Computed values

BiSb (bismuth antimonide) [P2/m] | MS2 | volume 32.1 Å³/atom
ordered SnS0.5Se0.5 [P21/m] | rev-vdW-DF2 | mean distance from the Sn site to its 3 nearest neighbours 2.746 Å
K2WO4 (potassium tungstate) [C2/m], at 3 GPa | MACE-MPA-0 (machine-learned potential) | volume 18.0 Å³/atom; vs expt.: K2WO4 (C2/m) at ambient pressure: volume 18.36 Å³/atom (diffraction)
ordered NiSi0.25Ge0.75 [Pm], +2% uniaxial strain along [010] | PET-OMAD-S (machine-learned potential) | energy relative to the unstrained cell 0.944 meV/atom | uniaxial stress, positive in tension 1.235 GPa
CdCl2 (cadmium chloride), 2D slab | SevenNet-0 (machine-learned potential) | lowest optical phonon at the zone centre (negative if imaginary) 107.9 cm⁻¹
NiCo3Si4 [R3] | GGA-PBEsol | lattice constant a 6.215 Å | lattice constant c 7.649 Å | density 6.771 g/cm³ | mean distance to the nearest neighbour 2.306 Å
K3Ru2OBr10 [I4/mmm] | GGA-PBE | energy of formation -1.01 eV/atom
BaSrTi2O6 (BST50) [P4/mmm], +4.5% shear strain between [110] and [001] | vdW-DF-cx | hole mass (harmonic mean over directions) 1.148 m_e